First-principles data

rev-vdW-DF2 predicts that 1T-tin(IV) selenide (P-3m1, no. 164) has an average volume per atom of 26 Å3/atom. When it is measured, the volume is 25.73 Å³/atom (diffraction).
LDA gives PbSnSe2 (Amm2) (-1% uniaxial strain along [010]) an average volume per atom of 26 Å3/atom.
HSE06 gives Ba3MnBi2O9 (P-3m1, no. 164) an average volume per atom of 15 Å3/atom.
PBEsol gives PtPdAgGa (P4mm, no. 99) an average volume per atom of 15 Å3/atom.
HSE06 predicts that zirconium germanate (ZrGeO4) (P4/nbm, no. 125) has an average volume per atom of 10 Å3/atom. As measured, ZrGeO4 (I41/a) has a volume of 10.41 Å³/atom (diffraction).
PET-MAD-S 1.6 (machine-learned potential) predicts that ordered MgTe0.25Se0.25S2.5 (P-1, no. 2) (at 2 GPa) has an average volume per atom of 21 Å3/atom.
SevenNet-0+D3(BJ) (machine-learned potential) predicts that thiophosphoryl trifluoride (PSF3) (Pmn21, no. 31) (at 2 GPa) (remark: doubtful: it relaxed to a cell whose proportions differ from the given one's by over 8%) has an average volume per atom of 15 Å3/atom.
HSE06 gives Cs2SnPbSe6 (P1, no. 1) (remark: doubtful: it relaxed to a cell whose proportions differ from the given one's by over 8%) an average volume per atom of 38 Å3/atom.
PET-OMat-S (machine-learned potential) predicts that BaMnOsO6 (P312, no. 149) has an average volume per atom of 15 Å3/atom.
PBEsol gives In3Ga2Sb5 (C2/m) an average volume per atom of 26 Å3/atom.
PET-MAD-S 1.6 (machine-learned potential) predicts that ZnGeSe (P3m1, no. 156) has an average volume per atom of 19 Å3/atom.
rVV10 predicts that C13H10N4O5 (C2, no. 5) has an average volume per atom of 10 Å3/atom. In the lab, it shows a volume of 9.89 Å³/atom (120 K, diffraction).
HSE12 gives Pb3Sn2HgSe6 (C2/m, no. 12) an average volume per atom of 28 Å3/atom.
PBEsol gives TaRhNi4 (F-43m, no. 216) (+1% biaxial strain in the (111) plane) an average volume per atom of 12 Å3/atom.
SevenNet-l3i5 (machine-learned potential) gives SrCF (C2/m, no. 12) an average volume per atom of 18 Å3/atom.
HSE06 predicts that La4Zn2In (R-3m, no. 166) has an average volume per atom of 30 Å3/atom.
TM gives Mg2Pd5Ag3Au2 (Cm) (at 7.5 GPa) an average volume per atom of 15 Å3/atom.
PBEsol gives CaLa2RhO6 (R-3, no. 148) an average volume per atom of 13 Å3/atom.
PBEsol gives B5AlN4As2 (R3, no. 146) an average volume per atom of 10 Å3/atom.
SevenNet-0 (machine-learned potential) predicts that B7NP6 (I-4m2, no. 119) (-1.5% biaxial strain in the (001) plane) has an average volume per atom of 11 Å3/atom.
LDA predicts that WC2 (R-3m, no. 166) has an average volume per atom of 8 Å3/atom.
PET-OMAD-S (machine-learned potential) gives CaPdCuGa2 (I-4m2) (at 10 GPa) an average volume per atom of 16 Å3/atom.
rev-vdW-DF2 predicts that ordered ScIn2Te1.5S2.5 (Pm, no. 6) has an average volume per atom of 28 Å3/atom.
r²SCAN predicts that Ba3SnHf2O9 (P4/mmm, no. 123) (at 1.5 GPa) has an average volume per atom of 14 Å3/atom.
PET-OMAD-S (machine-learned potential) gives indium monotelluride (InTe) (Fm-3m, no. 225) an average volume per atom of 29 Å3/atom. As measured, it has a volume of 29.22 Å³/atom (diffraction).
SevenNet-0 (machine-learned potential) predicts that RuIrNi4Al2C (P4/mmm, no. 123) (+1.2% uniaxial strain along [110]) has an average volume per atom of 12 Å3/atom.
r²SCAN gives Nb2V2B3 (C2/m, no. 12) an average volume per atom of 12 Å3/atom.
PBEsol gives Pb2Si6C7Ge (R3m, no. 160) an average volume per atom of 13 Å3/atom.
MACE-MPA-0 (machine-learned potential) predicts that YUO4 (P4/mmm, no. 123) (+0.8% biaxial strain in the (001) plane) has an average volume per atom of 13 Å3/atom.
HISS predicts that Ta8Sn (I4/mmm, no. 139) has an average volume per atom of 18 Å3/atom.
r²SCAN+D3(BJ) gives HfSn3S4Se2Te2 (Cm) (-2.4% biaxial strain in the (001) plane) an average volume per atom of 25 Å3/atom.
LDA predicts that carbon disulphide (CS2) (Pbcn, no. 60) (at 1.5 GPa) has an average volume per atom of 20 Å3/atom.